Calculated properties

With HISS, we obtain for LaYAg2 [Amm2] a density of states within about 0.2 eV of the Fermi energy of 0.769 states/eV per atom and a mean Fermi velocity ⟨v_F⟩ of 3.455 10⁵ m/s.

Experiment gives NaTaF6 (Fm-3m) a bulk modulus of 14.47 GPa (high-pressure powder diffraction). With DFT-LDA, we obtain for NaTaF6 [Fm-3m] a bulk modulus B_0 of 33 GPa.

Calculations on Ga4GeBi2Se [I-42m] with HSE06 hybrid DFT yield an atomic volume of 28.0 Å^3/atom.

With PET-OMat-S (machine-learned potential), we obtain for Ca3CoC4 [C2/m] (biaxial ε_∥ = -1%, (100) plane) (remark: doubtful: it relaxed to a cell whose proportions differ from the given one's by over 8%) a min. optical phonon freq. at Γ (imag. as negative) of 99.94 cm^-1.